At the HSE06 level, BaAg2As2 [I4/mmm] shows a calculated band gap Eg of 0.00 eV.
At the HSE06 with spin-orbit coupling level, CsAgCu2Te2 [P-1] shows a calculated band gap Eg of 1.15 eV.
According to HSE06, Sr2PaCmO6 [P21/c] has a calculated band gap Eg of 4.58 eV.
At the HSE06 level, KLaN2H2 [I4/mcm] shows a calculated band gap Eg of 2.92 eV.
According to r²SCAN, Mn3Al8O18 [R-3] has a calculated band gap Eg of 1.74 eV.
According to HSE06, Rb3TiCl4F2 [I4/mmm] has a calculated band gap Eg of 3.69 eV.
According to HSE06, SnSeS [P3m1] has a calculated band gap Eg of 1.76 eV. Experiment gives SnSeS (alloy, P-3m1) a band gap of 1.59 eV (nanostructure, diffuse reflectance).
According to HSE06, perovskite SrBiO3 has a calculated band gap Eg of 1.39 eV.
According to HSE06, ThAg2P2 [P-3m1] has a calculated band gap Eg of 1.40 eV.
At the HSE06 level, LiLuO2 [I41/amd] shows a calculated band gap Eg of 5.87 eV.
At the HSE06 level, Ba3Tm2O6 [C2/m] (remark: 4f levels left out) shows a calculated band gap Eg of 3.99 eV.
According to r²SCAN, CsCuThS3 [Cmcm] has a calculated band gap Eg of 2.27 eV.
According to GW (G0W0 from r²SCAN), BeP2O6 [C2] has a calculated band gap Eg of 9.97 eV.
According to r²SCANh, Ra2AlNbO6 [Fm-3m] has a calculated band gap Eg of 4.30 eV.
At the HSE06 level, KHAs2O6 [P1] shows a calculated band gap Eg of 5.41 eV.
According to HSE06, K2CaSi4 [R3m] has a calculated band gap Eg of 1.67 eV.
At the r²SCAN level, U9B2N9 [Cmmm] shows a calculated band gap Eg of 0.00 eV.
According to HSE06, NbI4 [Cmc21] has a calculated band gap Eg of 1.05 eV.
At the r²SCAN level, Co3Sn2S2 [R-3m] shows a calculated band gap Eg of 0.00 eV. As measured, it has a band gap of 0 eV (metallic, no gap).
At the HSE06 level, KTaTe2 [R-3m] shows a calculated band gap Eg of 0.00 eV.
At the r²SCAN+U level, Mg3V2O5 [R3m] shows a calculated band gap Eg of 2.08 eV.
According to HSE06, AuO(OH) [Pmn21] has a calculated band gap Eg of 3.17 eV.
According to HSE06, Pt2PI [P-4m2] has a calculated band gap Eg of 0.17 eV.
At the HSEsol level, double perovskite Cs2AgGaBr6 [Fm-3m] shows a calculated band gap Eg of 1.04 eV.